Computed values

When CoAg3 [P-6m2] (-2% biaxial strain in the (0001) plane) is calculated with EAM (force field), the volume is 15 Å³ per atom.
We ran rev-vdW-DF2 on ReSSe [No. 160] and found that its volume is 19 Å³ per atom.
We ran DFT-PBEsol on NbTaS5 [No. 25] (remark: doubtful: it relaxed to a cell whose proportions differ from the given one's by over 8%) and found that its volume is 27 Å³ per atom.
We ran DFT-r2SCAN on NiAs-type BiRh [No. 194] and found that its volume is 21 Å³ per atom. In the lab, it shows a volume of 20.55 Å³/atom (diffraction).
We ran GFN1-xTB (tight binding) on Mo2W2SeS7 [No. 8] and found that its volume is 18 Å³ per atom.
We ran DFT-PBE on TaTiSi4 [No. 11] and found that its volume is 15 Å³ per atom.
When AgHgAsS3 [Cc] (-0.8% biaxial strain in the (010) plane) is calculated with SevenNet-0 (machine-learned potential), the volume is 24 Å³ per atom. Measurements on unstrained AgHgAsS3 (Cc) find a volume of 21.86 Å³/atom (diffraction).
We ran GFN1-xTB (tight binding) on Pt3Ti2Se10 [No. 164] and found that its volume is 19 Å³ per atom.
We ran DFT-r2SCAN on Bi3Eu [No. 123] and found that its volume is 31 Å³ per atom.
We ran DFT-PBEsol on HCoSe2 [No. 63] (under an applied pressure of 5 GPa) and found that its volume is 15 Å³ per atom.
We ran DFT-PBE on Mg2CaSb2 [No. 164] (+1.2% axial strain in the [1-100] direction) and found that its volume is 29 Å³ per atom. When unstrained Mg2CaSb2 (P-3m1) is measured, the volume is 28.51 Å³/atom (diffraction).
When L12 Zn3Mn [No. 221] is calculated with DFT-PBE (remark: not the ground state), the volume is 14 Å³ per atom. In experiments on Zn3Mn (Pm-3m), the volume is 14.38 Å³/atom (diffraction).
We ran GFN1-xTB (tight binding) on rock-salt PbTe (-0.5% biaxial strain parallel to (001)) and found that its volume is 30 Å³ per atom. Measurements on unstrained PbTe (Fm-3m) find a volume of 33.73 Å³/atom (diffraction).
We ran DFT-PBEsol on SiO2 [No. 182] (-1.2% biaxial strain parallel to (0001)) and found that its volume is 16 Å³ per atom. Experimentally, unstrained SiO2 (P3221) has a volume of 12.56 Å³/atom (298 K, diffraction).
We ran DFT-r2SCAN on BaPd2Sb2 [P4/mmm] (+2% biaxial strain in the (001) plane) and found that its volume is 26 Å³ per atom.
When PdZrS4 [No. 10] (+1.2% biaxial strain parallel to (100)) is calculated with r2SCAN+rVV10, the volume is 21 Å³ per atom.
We ran DFT-PBE on AlIn2N3 [No. 36] (+2% biaxial strain parallel to (001)) and found that its volume is 14 Å³ per atom.
When CuNaK3Cl6 [No. 166] is calculated with DFT (LDA), the volume is 26 Å³ per atom.
We ran MACE-MPA-0 (machine-learned potential) on KCuF3 [Pm-3m] and found that its volume is 14 Å³ per atom. Experimentally, KCuF3 (I4/mcm) has a volume of 13.49 Å³/atom (diffraction).
We ran WC on TlBiS2 [R-3m] and found that its volume is 26 Å³ per atom. In the lab, TlBiS2 (R-3m) shows a volume of 26.59 Å³/atom (295 K, diffraction).
We ran DFT-PBE on α-GeTe and found that its volume is 29 Å³ per atom. As measured, GeTe (Fm-3m) has a volume of 27.16 Å³/atom (diffraction).
We ran DFT-PBEsol on wurtzite MgTe [No. 186] and found that its volume is 33 Å³ per atom. As measured, it has a volume of 32.42 Å³/atom (diffraction).
We ran DFT-PBE on Lu2FeB2C2 [Ibam] and found that its volume is 13 Å³ per atom.
We ran MACE-MPA-0 (machine-learned potential) on AlGaB2N4 [Amm2] and found that its volume is 8 Å³ per atom.
When zinc-blende WC is calculated with DFT-r2SCAN, the volume is 13 Å³ per atom. Experimentally, WC (P-6m2) has a volume of 10.32 Å³/atom (diffraction).
When PbSn2Te3 [No. 164] is calculated with DFT-PBE, the volume is 34 Å³ per atom.
We ran DFT-PBEsol on InGaAl2O6 [R3] and found that its volume is 10 Å³ per atom.
When Ga2CaP2 [No. 194] (under an applied pressure of 3 GPa) is calculated with DFT (LDA), the volume is 19 Å³ per atom.
When Sn2GeC [No. 115] (+2% biaxial strain parallel to (001)) is calculated with DFT-PBE, the volume is 23 Å³ per atom.
When ordered CdS0.5Se0.5 [No. 115] is calculated with DFT-PBE, the volume is 28 Å³ per atom.
We ran DFT-PBE on AlGaAsSb [No. 160] (under an applied pressure of 1 GPa) and found that its volume is 26 Å³ per atom.
When rock-salt CsF [No. 225] (under an applied pressure of 1 GPa) is calculated with AM05, the volume is 26 Å³ per atom. When CsF (Fm-3m) at ambient pressure is measured, the volume is 27.11 Å³/atom (diffraction).